r²SCAN predicts that a (10-10) slab of CTa2 (about 8 Å thick, with Ti for the outermost Ta) (remark: doubtful: differences from other cells or methods may come from unequal k-meshes, smearings or other settings) has a maximum site-projected spin moment of 0.481 Bohr magnetons. PBE gives ordered In0.2Ga0.6Al0.2As(010) (Cm, no. 8) (6.2 Å film) an E_surf of 0.60 J/m^2. PET-OMAD-S+D3(BJ) (machine-learned potential) gives ordered Zn0.5Hg0.5I2 (P-4m2, no. 115) a volume per atom of 34.4 Å3/atom. r²SCAN+SOC gives PtPdGeSi (Pmc21) a mean density of states in a window of roughly ±0.4 eV centred on EF of 0.269 states/eV per atom. HSE06 gives ordered MgS0.5Te0.5(010) (Cm, no. 8) (4.3 Å film) a calculated direct gap Eg,dir of 3.846 eV. PBEsol predicts that B substituting for Ge (next to 2 S and 2 Se) in Ge2SSe3 (C2) (1 in 12) (remark: doubtful: the moment doesn't fit the electron count, so bands are partly filled on this k-mesh) has a net spin magnetization integrated over the cell of 0.820 Bohr magnetons and a maximum site-projected spin moment of 0.113 Bohr magnetons. PBEsol predicts that substitutional Ge on the Si site (10-fold site) in NiSi4Ti3 (Pm, no. 6) (25% Ge) has a mean density of states in a window of roughly ±0.4 eV centred on EF of 0.549 states/eV per atom. PBE predicts that CIn2S(11-20) (P3m1, no. 156) (3.8 Å film) has an E_surf of 0.60 J/m^2. PET-OMAD-S (machine-learned potential) gives Cd2HgS2Te(11-20) (P3m1, no. 156) (8.6 Å film) an E_surf of 0.23 J/m^2. PBE predicts that Al4InN6Sc (Cm, no. 8) has a calculated band gap of 2.75 eV. PBEsol predicts that a (11-20) film of NiAl (about 8 Å thick ({110} on the underlying cubic axes), with In for the outermost Al) has a calculated band gap of 0.00 eV. As measured, bulk Bi2Se3 (tetradymite, R-3m) has a band gap of 0.27 eV (298 K). HSE06@PBE predicts that the (001) surface of orthorhombic Bi2Se3 (Pnma) (11.4 Å film) has a calculated band gap of 1.85 eV. PBE gives Hg (P6/mmm) (remark: doubtful) a mean density of states in a window of roughly ±0.4 eV centred on EF of 0.267 states/eV per atom. PBE gives ordered In0.25Ga0.75As(010) (Cm, no. 8) (6.2 Å film) an E_surf of 0.46 J/m^2. revTPSS predicts that ScAl2InN4 (Cm) (remark: doubtful: it includes the strain energy of another functional's geometry) has an excess enthalpy over a mechanical mixture of C2/m Sc3InN4 and C2/m Al3InN4 of 56.51 meV atom⁻¹. WC gives a neutral K interstitial in K2S (Fm-3m) (24-atom cell, K-rich) (remark: doubtful: it includes the strain energy of another functional's geometry) a ΔEf of 1.21 eV. PET-MAD-S 1.6 (machine-learned potential) gives ordered Al0.25Ga0.75As (Pm-3m, no. 221) a B0 of 83 GPa. MACE-MPA-0+D3(BJ) (machine-learned potential) gives MgN2Ti(001) (Pnma, no. 62) (7.1 Å film) an E_surf of 2.10 J/m^2. PBEsol predicts that substitutional Fe on the Ti site in ordered Ba0.5Sr0.5TiO3 (Pm, no. 6) (1 in 8) (remark: doubtful) has a substitutional energy of 6.31 eV. As measured, SeSn (orthorhombic (GeS-type, Pnma)) has an ionisation energy of 4.92 eV ((100) face, XPS secondary cut-off). optB86b-vdW gives a nanosheet of alpha-SeSn (2 layers) an IP of 4.46 eV. PBEsol gives a (010) slab of ordered TiSi0.5Ge0.5 (about 7 Å thick (on the ordered crystal's own axes), with Pb for the outermost Ge) a vacuum work function of 4.19 eV. PET-OMat-S (machine-learned potential) gives HgNi2Pb (P-6m2, no. 187) a G_VRH of 34.89 GPa, a Young's modulus E in the Hill approximation of 93.06 GPa, an elastic constant C11 of 152.6 GPa, an elastic constant C12 of 76.95 GPa, an elastic constant C13 of 58.17 GPa and an elastic constant C33 of 149.5 GPa. HSE06 predicts that InN3ScY(110) (I4mm, no. 107) (9.4 Å film) has a calculated band gap of 1.80 eV. PET-OMat-S (machine-learned potential) gives InAl2BP4 (Pm) a ΔHf of -0.28 eV per atom.